Calculated properties

When SiO2 (P42/mnm) is measured, the optical gap is 8.75 eV (single crystal, 290 K, optical absorption threshold). α-cristobalite SiO2 in P41212 was studied in r2SCAN meta-GGA, where its calculated least direct gap equals 6.34 eV.
Within HSE06 hybrid DFT, BaMg2S3 in No. 71 is found to have a calculated least direct gap of 3.34 eV.
In experiments on BaIn2Sb4 (Pnma), the band gap is 0.1 eV (approximate) and the density is 6.327 g/cm³ (orthorhombic, calculated from lattice parameters). BaIn2Sb4 in No. 62 was studied in HSE06 hybrid DFT, where its calculated least direct gap equals 0.63 eV, its density equals 6.14 g/cm³ and its energy above competing phases equals 28 meV/atom.
Within HSE06 hybrid DFT, ordered Hf0.5Zr0.5S3 in No. 6 is found to have a calculated least direct gap of 2.02 eV.
Within HSE06 hybrid DFT, CaBi4O9 in No. 13 is found to have a calculated least direct gap of 2.58 eV, a density of 8.20 g/cm³ and an energy above competing phases of 37 meV/atom.
Measurements on AgGaTe2 (I-42d) find a band gap of 1.32 eV (chalcopyrite, 300 K). AgGaTe2 in I-42d was studied in r2SCAN meta-GGA, where its calculated least direct gap equals 0.72 eV.
Within HSE06 hybrid DFT, Pr2TiO5 in No. 62 (remark: 4f levels left out) is found to have a calculated least direct gap of 5.28 eV.
Within HSE06 hybrid DFT, ZnTaO3 in No. 162 is found to have a calculated least direct gap of 2.91 eV.
Within HSE06 hybrid DFT, CaCe(PO4)2 in No. 119 is found to have a calculated least direct gap of 3.11 eV and a calculated band gap with spin-orbit coupling of 2.92 eV.
BaAu2SiSe4 in I222 was studied in HSE06 hybrid DFT, where its calculated least direct gap equals 1.55 eV.
ZnInPSe in No. 160 was studied in r2SCAN+rVV10, where its calculated least direct gap equals 1.29 eV.
Within HSE06 hybrid DFT, sulvanite-type Cu3TaS4 in No. 215 is found to have a calculated least direct gap of 3.44 eV.
Within r2SCANh, SrBiO3 in No. 14 is found to have a calculated least direct gap of 2.16 eV, a calculated band gap with spin-orbit coupling of 1.22 eV, a density of 7.46 g/cm³ and an energy above competing phases of 4 meV/atom.
In experiments on Bi2O2(TeO3) (Aem2), the band gap is 3.21 eV. smirnite (Bi2O2(TeO3)) was studied in HSE06 hybrid DFT, where its calculated least direct gap equals 3.36 eV.
Within HSE06 hybrid DFT, InAlS3 in P61 is found to have a calculated least direct gap of 3.57 eV.
Within HSE06+D3, Bi4O4Se3 in No. 8 is found to have a calculated least direct gap of 1.63 eV and a density of 9.15 g/cm³.
Within HSE06 hybrid DFT, AcGaO3 in No. 221 is found to have a calculated least direct gap of 5.01 eV and a calculated band gap with spin-orbit coupling of 4.85 eV.
Ca2SiSe4 in Pnma was studied in HSE06 hybrid DFT, where its calculated least direct gap equals 3.46 eV and its calculated band gap with spin-orbit coupling equals 3.43 eV.
ordered SrSe0.25S0.75 in No. 12 was studied in HSE06 hybrid DFT, where its calculated least direct gap equals 3.67 eV.
Gd2HfO5 in No. 63 was studied in HSE06 hybrid DFT, where its calculated least direct gap equals 5.59 eV and its calculated band gap with spin-orbit coupling equals 5.41 eV.
Within r2SCAN+U, Sr18Ni13O42 in No. 1 is found to have a calculated least direct gap of 1.05 eV.
GaAl2Sb3 in No. 9 was studied in r2SCANh, where its calculated least direct gap equals 1.71 eV, its calculated band gap with spin-orbit coupling equals 1.48 eV, its density equals 4.66 g/cm³ and its energy above competing phases equals 4 meV/atom.
Experimentally, CdGa2S4 (I-4) has a smallest direct gap of 3.44 eV (optical absorption) and a density of 4.03 g/cm³ (defect chalcopyrite). Within HSE06 hybrid DFT, defect chalcopyrite CdGa2S4 in I-4 is found to have a calculated least direct gap of 3.27 eV, a density of 3.90 g/cm³ and an energy above competing phases of -30 meV/atom.
Within HSE06 hybrid DFT, NaBiO2 in C2/c is found to have a calculated least direct gap of 1.88 eV.